- 1T-tin(IV) sulfide, at 6 GPa: PBE+D3(BJ) unit-cell parameter a 3.604 Å, unit-cell edge length c 5.303 Å, mass density 5.089 g/cm^3, average nearest-neighbour interatomic distance 2.549 Å, shortest bond length from Sn to its first coordination sphere 2.549 Å, largest Sn–ligand distance in the first coordination shell 2.549 Å [experiment: SnS2 (CdI2 type, P-3m1) at ambient pressure: a = 3.646, c = 5.88 Å; SnS2 (hexagonal, P-3m1) at ambient pressure: density = 4.5 g/cm³]
- trigonal silicon carbide (SiC) (space group #156), +0.75% biaxial strain in the (0001) plane: GGA-PBEsol elastic stiffness constant C33 490.1 GPa, elastic stiffness constant C44 129.9 GPa, strain energy 1.924 meV atom⁻¹, average in-plane normal stress (+ tensile, − compressive) 4.034 GPa, VRH Poisson's ratio 0.171, longitudinal wave velocity of the polycrystalline aggregate 11.66 km/s [experiment: unstrained SiC (phase not stated): longitudinal speed of sound = 11.82 km/s (ceramic, 293 K, sintered); unstrained SiC (α, P63mc): Poisson's ratio = 0.168]
- rock-salt cadmium(II) oxide: PBE+D3 cell volume per atom 13 Å³ per atom [experiment: volume = 12.94 Å³/atom (diffraction)]
- tetragonal LaNiBN (space group #129): MACE-MPA-0 (machine-learned potential) heat of formation -1.0 eV/atom